formula & symmetry & method & remark & formation energy from the elements [eV per atom] & experiment \\
\hline
In₄Hg₄Sr₃Ba & Pm & r²SCAN+SOC & - & -0.64 & - \\
2H-molybdenum(IV) telluride & - & DFT-LDA & doubtful: it includes the strain energy of another functional's geometry & -0.27 & MoTe2 (P21/m): formation enthalpy = -84 kJ/mol (powder, 298.15 K, quoted from O'Hare and Hope) \\
Mg₃CaH₄As₄ & P2 & TM & - & -0.34 & - \\
Al2PAs & R3m & RPA@r²SCAN & - & -0.73 & - \\
RuSr₂H₆ & Fm-3m & DFT (PBEsol) & - & -0.65 & - \\
Sb₂O₂Se & I4/mmm & r2SCAN meta-GGA & - & -0.93 & - \\
IrRh₅ & P4/mmm & DFT (PBEsol) & - & -0.01 & - \\
SnSrTe₂ & Cm & DFT-LDA & - & -0.99 & - \\
ordered Ge₀.₅Si₂.₅C & R3m & rev-vdW-DF2 & doubtful: it includes the strain energy of another functional's geometry & 0.33 & - \\
TiSb2Rh9 & P-3m1 & DFT (PBEsol) & - & -0.38 & - \\
Ni₂PdTiGe₂ & P4mm & SevenNet-0 (machine-learned potential) & - & -0.57 & - \\
InSbO3 & R3m & r2SCAN meta-GGA & - & -1.55 & - \\
FrRbK2OBr2 & I4mm & r2SCAN meta-GGA & - & -1.69 & - \\
Al₂GaInN₄ & Pmm2 & r2SCAN meta-GGA & - & -0.95 & - \\
ordered Hf₀.₅Ti₀.₅Si & Amm2 & r²SCAN+SOC & - & -0.80 & - \\
Bi₂Cd₂Ra & P-3m1 & PET-MAD-S 1.6 (machine-learned potential) & - & -0.53 & - \\